Computed values

1. Mo3Na2O16Te3 in #5: DFT-r2SCAN atomic volume 14.1 Å³/atom; vs observed: volume 14.07 Å³/atom (293 K, diffraction)
2. C12H16Br2N2Na2O7S2 in #5: r²SCAN+rVV10 atomic volume 11.0 Å³/atom; vs observed: volume 11.92 Å³/atom (293 K, diffraction)
3. Al2MnPd in #123: DFT-r2SCAN atomic volume 14.2 Å³/atom
4. Br5Cs2Cu in #107: r²SCAN+rVV10 atomic volume 35.5 Å³/atom